## Hf2Ru in P4/mmm
N12 results
electronic density of states near the Fermi level (within about 0.4 eV): 0.742 states/eV per atom

## wurtzite BeS in P6_3mc, -1% biaxial strain parallel to (0001)
PBEsol results
calculated minimum direct energy gap: 5.074 eV

## FeAl in Pm-3m
r2SCAN+rVV10 results
electronic density of states near the Fermi level (within about 0.4 eV): 1.023 states/eV per atom
near-E_F spin polarization: -79.41 %
largest local spin magnetic moment μ_spin: 0.848 μ_B
measured: ordered moment = 0 μB (for Fe)

## delafossite CuInO2 in R-3m, +0.5% uniaxial strain along [0001]
PBEsol results
cell volume per atom: 13.6 Å^3/atom
measured: unstrained CuInO2 (R-3m): volume = 13.60 Å³/atom (diffraction)

## CsZnInBr5Cl in P1
r²SCAN results
largest normal-mode wavenumber at the simulation cell's Brillouin-zone center: 241.7 cm-1
alloy formation enthalpy from the P312 parent compounds CsZnInCl6 and CsZnInBr6: -0.271 meV atom⁻¹

## MgScPdCu in F-43m
PBEsol results
lowest optical phonon frequency at Γ (imaginary shown as negative): 97.24 cm-1
λ_e-ph: 0.379
300 K electron mean free path: 7.143 nm

## AlPSe3 in C2/m
HSE06+D3(BJ) results
remark: doubtful
hole effective mass m_h* harmonically averaged over directions: 0.530 m0

## La4CdNiO4 in Cmmm
LDA results
calculated bandgap energy: 0.00 eV

## CuZn2Si in Pmm2
r²SCAN results
cell volume per atom: 13.6 Å^3/atom

## Cs2CdS2 in Ibam
r²SCAN results
a: 7.430 Å
b: 14.04 Å
c: 6.766 Å
density: 4.164 g/cm^3
mean NN distance: 2.973 Å
shortest Cs nearest-neighbour distance: 3.554 Å

## AgBr in P42/mnm
HSE06 results
calculated minimum direct energy gap: 2.388 eV
measured: AgBr (phase not stated): smallest direct gap = 4.44 eV (4.2 K, exciton peak plus binding energy, optical absorption)

## Cs2Ag2Si3C in Pmm2
r²SCAN results
formation enthalpy: 0.59 eV atom⁻¹

## Mg3Ge2ZnO6 in Pm, constrained to the Mg3Sn2ZnO6 lattice
rVV10 results
mean NN distance: 2.052 Å
average distance from the Ge site to its 4 nearest neighbors: 2.208 Å

## K3Zn2F7 in I4/mmm, +2.4% biaxial strain in the (100) plane, other dimensions held
HSE06 results
calculated minimum direct energy gap: 7.679 eV

## CdSiF6 in R-3, +2% biaxial strain parallel to (10-10)
r²SCAN results
remark: without LO-TO splitting
highest phonon wavenumber at q = 0 (without LO–TO splitting): 709 cm-1

## Cs2HgGeSe4 in I-42m
PBEsol results
formation enthalpy: -0.70 eV atom⁻¹

## HfCu3S4 in I-42m
optB88-vdW results
electronic density of states near the Fermi level (within about 0.2 eV): 1.060 states/eV per atom

## KN3 in R-3m, +4.5% shear deformation between [1-100] and [11-20]
r2SCAN+D3(BJ)-ATM results
energy relative to the unstrained structure: 0.585 meV atom⁻¹
σ_shear: 0.209 GPa

## HfVSi2O7 in C2, 3 GPa
HSE06 results
lowest optical phonon frequency at Γ (imaginary shown as negative): 140.9 cm-1

## Mg2GeO4 in Imma, on the lattice of Mg2ZrO4
HSE06+BSE results
refractive index n at 589 nm with electron-hole interaction: 1.935
measured: unstrained Mg2GeO4 (spinel, Fd-3m): refractive index = 1.768 (at 589 nm)

## Sn4S7O in P1
PBEsol results
effective mass of electrons: 0.32 m0

## Zr2Pd3Ag in P4mm
MACE-MPA-0 (machine-learned potential) results
bulk modulus B: 141 GPa

## AlScInN3 in P2/m
HSE06 results
calculated bandgap energy: 2.50 eV

## Ti3MoIr2 in Cmmm, +0.5% biaxial strain parallel to (001)
PBEsol results
cell volume per atom: 14.7 Å^3/atom